DFT results

Calculations on Ba₄NaF₁₀ (space group C2/m) with HSE yield a max abs(m) in F atomic spheres of 0.48 μ_B.

Calculations on SnNi₂Ca (space group R-3m) with r²SCAN yield a minimum Ni–Sn interatomic distance of 2.52 angstrom and a minimum Ca–Ni interatomic distance of 2.77 angstrom.

Calculations on MnTl₃Sb₂Te₆ (space group C2/m) with r2SCAN+rVV10 yield a volume of 31 Å³/atom.

Calculations on TaAm₂AlO₆ (space group I4/m) with r²SCAN yield a minimum Al–O interatomic distance of 1.91 angstrom, a minimum Ta–O interatomic distance of 2.00 angstrom and a minimum Am–O interatomic distance of 2.59 angstrom.

With r2SCAN+rVV10, we obtain for C₈H₂O₃Br₂ (space group P-1) a shear modulus of 5.7 GPa, a Young's modulus of 14.9 GPa, a transverse contraction ratio of 0.31, a calculated density of 2.51 g/cm³, a K of 11.7 GPa and a universal anisotropy factor AU of 15.

With r²SCAN, we obtain for Pd₃K₂As (space group R-3m) an unscreened free-electron (Drude) plasma energy of 3.53 eV, a localised surface plasmon Q factor (−ε1/ε2) for 633 nm light of 0.06, an αs (opaque sample) of 54 %, a daylight transmittance of a 10 nm film of 42 %, a bandwidth of hyperbolic dispersion of 0.00 eV and an average interband dielectric loss factor ε″ over the 800–2500 nm band of 16.

With r²SCAN, we obtain for Ni₄ZrSc₃ (space group R-3m) a Sc 3d PDOS at EF (states/eV/Sc atom) of 0.52, a Zr 4d PDOS at EF (states/eV/Zr atom) of 0.79 and a Ni 3d PDOS at EF (states/eV/Ni atom) of 0.46.

With r²SCAN, we obtain for Zn₁₃Ca (space group Fm-3c) an average QTAIM charge of Ca of 1.44 e and an average QTAIM charge of Zn of -0.11 e.

Calculations on V₁₂Ge₃As (space group Pmmm) with r²SCAN yield a n(V 3d) per atom summed over filled states of 4.0, a band center ε_3d − EF of occupied V states of -1.46 eV, a n(Ge 4s) per atom summed over filled states of 1.3, a band center ε_4s − EF of occupied Ge states of -9.60 eV, a n(Ge 4p) per atom summed over filled states of 3.3 and a band center ε_4p − EF of occupied Ge states of -3.56 eV.

Calculations on PtSr₆Ba₂ (space group Fm-3m) with r²SCAN yield a compression modulus of 12 GPa.

With r²SCAN, we obtain for Ga₉Pd₂La₃ (space group Immm) an average interband dielectric loss factor ε″ over the 800–2500 nm band of 42.

With r²SCAN, we obtain for Ir₃Mo (space group Pmmn) a nearest-neighbour spacing d(Ir–Ir) of 2.68 angstrom and a minimum Mo–Ir interatomic distance of 2.70 angstrom.

Calculations on KHgAuS2 (space group P2/c) with HSE yield a calculated E_gap of 2.4 eV.

With r²SCAN, we obtain for Ga₈Mg (space group I4/mmm) a R(450 nm) of 92 %, a R(550 nm) of 92 %, a R(633 nm) of 91 % and a R(650 nm) of 91 %.

Calculations on the 193Ir Mössbauer spectrum of Ir2Ga (space group C2/m) with r²SCAN yield a mean IS (vs. metallic Ir) of -0.41 mm/s.

With r²SCAN, we obtain for IrTi₃N (space group Imma) an imaginary part of the interband dielectric function at 0.5 eV of 41, an imaginary part of the interband dielectric function at 0.75 eV of 38, an imaginary part of the interband dielectric function at 1 eV of 35, an imaginary part of the interband dielectric function at 1.25 eV of 33, an imaginary part of the interband dielectric function at 1.5 eV of 30 and an imaginary part of the interband dielectric function at 2 eV of 16.

Calculations on ScLiCs₂Br₆ (space group R-3m) with r2SCAN+rVV10 yield a calculated direct gap Eg^dir of 3.45 eV.

Calculations on Al₂CuPt₂MnTi₂ (space group P-4m2) with r²SCAN yield a C11 of 269 GPa, a C12 of 64.7 GPa, a C13 of 146 GPa, a C33 of 185 GPa, a C44 of 81.8 GPa and a C66 of 20.2 GPa.

Calculations on CrCoRb₂S₄ (space group Fddd) with r2SCAN+rVV10 yield a distance to the convex hull of 19 meV/atom, an E_coh of 3.87 eV per atom and a calculated density of 3.33 g/cm³.

With r²SCAN, we obtain for TiCuBaS₃ (space group Cmcm) a n(Ba 5p) per atom summed over filled states of 6.0, a mean energy of the filled barium 5p states measured from the valence band edge of -13.47 eV, a n(Cu 3d) per atom summed over filled states of 9.7, a mean energy of the filled copper 3d states measured from the valence band edge of -2.87 eV, a n(Ti 3d) per atom summed over filled states of 2.7 and a mean energy of the filled titanium 3d states measured from the valence band edge of -2.46 eV.

Calculations on InHf₃C (space group Cmcm) with r²SCAN yield a CIE L* of 74, a CIE 1976 a* coordinate of 0.00, a CIELAB b* of 3 and a C* of 3.

With r²SCAN, we obtain for AgZn2GaSe4 (space group Pm) a DOS at the Fermi level of 0.004 per eV per atom.

Calculations on Ca₆P₂NBr₃ (space group C2/m) with r2SCAN+rVV10 yield an average QTAIM charge of Ca of 1.45 e, an average QTAIM charge of P of -2.02 e, an average QTAIM charge of N of -2.06 e and an average QTAIM charge of Br of -0.87 e.

With r2SCAN+rVV10, we obtain for CeK₂Br₄F₂ (space group C2/m) an average Bader volume of K of 22.2 Å3, an average Bader volume of Ce of 17.7 Å3, an average Bader volume of Br of 38.7 Å3 and an average Bader volume of F of 17.9 Å3.

Calculations on 4H-SnSe₂ with r2SCAN+rVV10 shifted to the HSE06 gap yield a no(589 nm) of 3.56 and a c-axis refractive index at 589 nm of 4.06. In the lab, SnSe2 (P-3m1) shows a refractive index of 3.26 (in the basal plane) and a refractive index of 2.88 (along c).

Calculations on half-Heusler TaCoSn (space group F-43m) with HSE yield a calculated direct gap Eg^dir of 1.97 eV, a calculated band gap with SOC of 1.43 eV and a calculated minimum vertical band gap in the presence of SOC of 1.68 eV.

Calculations on C7H7BrN2S (space group P-1) with r2SCAN+rVV10 yield a volume of 12 Å³/atom. Measurements on it find a volume of 11.90 Å³/atom (100 K, diffraction).

Calculations on Zn₂Pt₂LaBa (space group P-3m1) with r²SCAN yield a n(Ba 5p) per atom summed over filled states of 6.0, a band center ε_5p − EF of occupied Ba states of -13.89 eV, a n(La 5d) per atom summed over filled states of 2.4, a band center ε_5d − EF of occupied La states of -2.87 eV, a n(La 4f) per atom summed over filled states of 0.2 and a band center ε_4f − EF of occupied La states of -2.25 eV.

With r2SCAN+U, we obtain for BaCo2(PO4)2·H2O (space group C2) a calculated density of 4.09 g/cm³.

Calculations on Ba2Pd6GaSi (space group C2/m) with r²SCAN yield an absolute value of the nuclear quadrupole coupling constant of gallium of 57.0 MHz, a highest Ga NQR frequency of 28.8 MHz, a principal component of the electric field gradient at the silicon site of -4.37 ×10²¹ V/m² and a (Vxx − Vyy)/Vzz at the Si site of 0.18.

Calculations on LiCo(CO₃)₂·4H₂O (space group Cc) with r2SCAN+U+rVV10 yield an enthalpy of formation of -1.3 eV per atom.

Calculations on CoMnTaTi (space group P4mm) with r²SCAN yield a magnetic moment at the Ti site of -0.03 μ_B, a magnetic moment at the Mn site of -0.15 μ_B and a magnetic moment at the Co site of 1.36 μ_B.